At the DFT-r2SCAN level, P2 S6 Sn1 (R3) shows a computed band gap of 1.57 eV. Experimentally, it has a band gap of 2.3 eV (layered rhombohedral R3, single crystal, UV-Vis-NIR transmission).
According to DFT-r2SCAN, ThSiO4 (I41/amd) has a Debye mean of the sound speeds of 3.27 km/s, a highest sound speed in any direction of 7.77 km/s, a lowest sound speed in any direction of 1.50 km/s, an acoustic impedance of a polycrystal of 41.4 MRayl and a least lattice thermal conductivity at 300 K by Cahill's model of 1.03 W/(m K).
At the r2SCAN+rVV10 level, B2 O6 S1 (C2) (remark: without LO-TO splitting) shows a highest zone-center phonon of 1307 cm⁻¹.
According to DFT-r2SCAN, B2 Ba1 H8 (Fm-3m) has a formation energy of -0.45 eV per atom.
According to r2SCAN+rVV10, Cs2 F1 O3 V1 (Cm) has a density of 4.34 g/cm³, an energy above competing phases of 69 meV/atom and a cohesive energy of 4.90 eV/atom.
According to DFT-r2SCAN, Be1 Se2 Zn1 (I-42d) has a density of 4.88 g/cm³, an energy above competing phases of 10 meV/atom and a cohesive energy of 3.47 eV/atom.
According to DFT-HSE06, columbite titanium(IV) oxide has a computed band gap of 4.21 eV. In experiments on TiO2 (Pbcn), the optical gap is 3.18 eV (nanostructure, roughly, taken as an indirect gap, at an unstated temperature, by EELS and diffuse reflectance, on a nanocrystalline powder).
According to r2SCAN+rVV10, Au1 Li2 P1 (C2/c) has a volume of 17.7 Å³ per atom.
At the DFT-r2SCAN level, thallium fluorosilicate (Fm-3m) shows a volume of 16.7 Å³ per atom.
At the DFT-PBEsol level, Bi1 Pt1 Te1 (P3m1) shows a logarithmic mean energy of the phonons that couple of 7.3 meV, a London penetration depth without defects of 42 nm, a coherence length without defects of 749 nm, a spread of the superconducting gap over the Fermi surface of 46 % and a product of λ and the phonons' mean square energy of 61 meV².
At the at 10600 nm, r2SCAN carried to HSE06's gap by Miller's rule level, Li2CdSnTe4 (I-4) (wavelength: 10600) shows a largest phase-matched effective d at 10600 nm of 38.69 pm/V, a phase-matched d²/n³ at 10600 nm of 103.8 pm²/V², a powder's d at 10600 nm of 42.65 pm/V and a largest d for like polarisations at 10600 nm of 58.27 pm/V.
At the r2SCAN+rVV10 level, I2 In2 Mg1 Te3 (P3m1) shows a volume of 34.8 Å³ per atom.
According to DFT-r2SCAN, hexagonal ErGaO3 has a shear modulus of 85 GPa and a Young's modulus of 222 GPa.
At the DFT-r2SCAN level, CdZnGe2O6 (R3) shows a density of 6.56 g/cm³ and a cohesive energy of 4.42 eV/atom.
At the vdW-DF-cx level, β-stannous sulfide (Cmcm) shows a volume of 23.3 Å³ per atom. Experimentally, SnS (Pnma) has a volume of 24.19 Å³/atom (diffraction).
According to DFT-PBEsol, Ca2 In1 N1 (Cmcm) (wavelength: 633, thickness: 10) has a chroma C* of 2, a share of sunlight that a flat surface absorbs of 50 %, a share of daylight that a film 10 nm thick passes of 34 % and a width of the hyperbolic range of photon energy of 1.13 eV.